With DFT (PBE), we obtain for Na2AuP (#63) (+0.5% uniaxial strain along [001]) (remark: without LO-TO splitting) a highest-frequency Γ mode without LO–TO splitting of 331 cm-1.
Calculations on ordered Sc0.5In0.5N (#160) with PET-OMat-S+D3(BJ) (machine-learned potential) (remark: without LO-TO splitting) yield a highest-frequency Γ mode without LO–TO splitting of 582 cm-1.
Calculations on Al3P2As (P3m1) with DFT (PBE) (remark: without LO-TO splitting) yield a highest-frequency Γ mode without LO–TO splitting of 429 cm-1.
With PET-OMAD-S (machine-learned potential), we obtain for ordered RuGe0.25Si0.75 (#146) (-1% biaxial strain in the (0001) plane) (remark: without LO-TO splitting) a highest-frequency Γ mode without LO–TO splitting of 435 cm-1.
With MACE-MPA-0 (machine-learned potential), we obtain for stannite Cu2HgSiTe4 (I-42m) (remark: without LO-TO splitting) a highest-frequency Γ mode without LO–TO splitting of 319 cm-1.
With PET-OMAD-S (machine-learned potential), we obtain for PbSi5Ge6 (#5) (remark: without LO-TO splitting) a highest-frequency Γ mode without LO–TO splitting of 391 cm-1.
With PET-MAD-S 1.6 (machine-learned potential), we obtain for MgZn3Bi2S (#123) (remark: without LO-TO splitting) a highest-frequency Γ mode without LO–TO splitting of 287 cm-1.
In experiments on unstrained SiO2 (P3221), the highest zone-centre phonon is 1157 cm⁻¹ (1.5 K, infrared reflectivity fit). With DFT (PBE), we obtain for alpha-quartz SiO2 (P3221) (-3% biaxial strain in the (0001) plane) (remark: without LO-TO splitting) a highest-frequency Γ mode without LO–TO splitting of 1131 cm-1.
With DFT (PBE), we obtain for HfWO5 (#107) (remark: without LO-TO splitting) a highest-frequency Γ mode without LO–TO splitting of 1009 cm-1.
With DFT (r2SCAN), we obtain for wurtzite AlP (#186) (-3.6% biaxial strain in the (11-20) plane) (remark: without LO-TO splitting) a highest-frequency Γ mode without LO–TO splitting of 462 cm-1.
Calculations on gamma''-FeN (+1.5% biaxial strain in the (001) plane, other dimensions held) with DFT (r2SCAN) (remark: without LO-TO splitting) yield a highest-frequency Γ mode without LO–TO splitting of 631 cm-1.
With optB88-vdW, we obtain for ordered Zr0.5Hf0.5O2 (#115) (remark: without LO-TO splitting) a highest-frequency Γ mode without LO–TO splitting of 642 cm-1.
With PET-MAD-S 1.6 (machine-learned potential), we obtain for Pb3Si (#156) (remark: without LO-TO splitting) a highest-frequency Γ mode without LO–TO splitting of 282 cm-1.
With DFT (PBEsol), we obtain for beta-CoGa (remark: without LO-TO splitting) a highest-frequency Γ mode without LO–TO splitting of 243 cm-1.
Calculations on ScGeSbTe4 (#119) with PET-OMat-S (machine-learned potential) (remark: without LO-TO splitting) yield a highest-frequency Γ mode without LO–TO splitting of 178 cm-1.
With DFT (PBEsol), we obtain for RhPtAl2 (#123) (-2.25% biaxial strain in the (001) plane) (remark: without LO-TO splitting) a highest-frequency Γ mode without LO–TO splitting of 376 cm-1.
Experimentally, unstrained TiO2 (rutile, P42/mnm) has a highest zone-centre phonon of 826 cm⁻¹ (single crystal, B2g mode). Calculations on rutile TiO2 (P42/mnm) (-0.5% biaxial strain in the (001) plane) with DFT (PBEsol) (remark: without LO-TO splitting) yield a highest-frequency Γ mode without LO–TO splitting of 803 cm-1.
With DFT (r2SCAN), we obtain for NiSe (#131) (+3% uniaxial strain along [001]) (remark: without LO-TO splitting) a highest-frequency Γ mode without LO–TO splitting of 307 cm-1.
Calculations on Mo3Nb2Cr3N8 (Pm) with MACE-MPA-0 (machine-learned potential) (remark: not the ground state; doubtful: it relaxed to a cell whose proportions differ from the given one's by over 8%; without LO-TO splitting) yield a highest-frequency Γ mode without LO–TO splitting of 574 cm-1.
With DFT (PBE), we obtain for ordered In0.5Ga0.25Al0.25As (#25) (remark: without LO-TO splitting) a highest-frequency Γ mode without LO–TO splitting of 327 cm-1.
With MACE-MPA-0 (machine-learned potential), we obtain for Na3As-type Rb3As (-2% biaxial strain in the (0001) plane) (remark: without LO-TO splitting) a highest-frequency Γ mode without LO–TO splitting of 109 cm-1.
Calculations on ordered Sn0.5Ge0.5 (#186) (+2.4% uniaxial strain along [0001]) with DFT (PBEsol) (remark: without LO-TO splitting) yield a highest-frequency Γ mode without LO–TO splitting of 230 cm-1.
With DFT (PBE), we obtain for PbSrZr2O6 (#121) (remark: without LO-TO splitting) a highest-frequency Γ mode without LO–TO splitting of 766 cm-1.
With DFT (PBEsol), we obtain for Al3PAsSb (#156) (+2.25% shear strain between [0001] and [11-20]) (remark: without LO-TO splitting) a highest-frequency Γ mode without LO–TO splitting of 424 cm-1.
When ScN (Fm-3m) is measured, the highest zone-centre phonon is 340.7 cm⁻¹ (film, spectroscopic ellipsometry). With DFT (PBEsol), we obtain for rock-salt ScN (Fm-3m) (-0.75% biaxial strain in the (001) plane) (remark: without LO-TO splitting) a highest-frequency Γ mode without LO–TO splitting of 327 cm-1.
In experiments on unstrained H2CdO2 (P-3m1), the highest zone-centre phonon is 3607 cm⁻¹ (powder, infrared absorption). Calculations on β-H2CdO2 (-1% uniaxial strain along [0001]) with DFT (LDA) (remark: without LO-TO splitting) yield a highest-frequency Γ mode without LO–TO splitting of 3543 cm-1.
With PET-OMat-S (machine-learned potential), we obtain for La2Cu2ZnSn (#7) (remark: without LO-TO splitting) a highest-frequency Γ mode without LO–TO splitting of 213 cm-1.
As measured, FeSi (cubic B20, P213) at ambient pressure has a highest zone-centre phonon of 436 cm⁻¹ (Raman scattering). Calculations on ε-FeSi (#198) (at 4 GPa) with DFT (PBE) (remark: without LO-TO splitting) yield a highest-frequency Γ mode without LO–TO splitting of 478 cm-1.
Measurements on NaS (P63/mmc) find a highest zone-centre phonon of 450 cm⁻¹ (powder, Raman). With DFT (PBE), we obtain for α-NaS (#189) (remark: without LO-TO splitting) a highest-frequency Γ mode without LO–TO splitting of 459 cm-1.
Calculations on chalcopyrite AgGaTe2 with DFT (r2SCAN) (remark: without LO-TO splitting) yield a highest-frequency Γ mode without LO–TO splitting of 201 cm-1.
With MACE-MPA-0 (machine-learned potential), we obtain for Ta3WVC5 (#44) (remark: without LO-TO splitting) a highest-frequency Γ mode without LO–TO splitting of 657 cm-1.
Calculations on L10 NiFe (P4/mmm) (+1% biaxial strain in the (001) plane) with DFT (PBE) (remark: without LO-TO splitting) yield a highest-frequency Γ mode without LO–TO splitting of 288 cm-1.